cubic strontium difluoride [Fm$\bar{3}$m] / DFT (LDA) (remark: without LO-TO splitting) / maximum zone-center phonon frequency (no LO-TO splitting) 303 1/cm; vs measured: highest zone-centre phonon 383 cm⁻¹ (fluorite, 300 K)
B1 barium sulphide, +0.5% (001) biaxial strain / PET-OMAD-S (machine-learned potential) / volume per atom 32.2 A^3/atom; vs measured: unstrained BaS (Fm-3m): volume 32.58 Å³/atom (diffraction)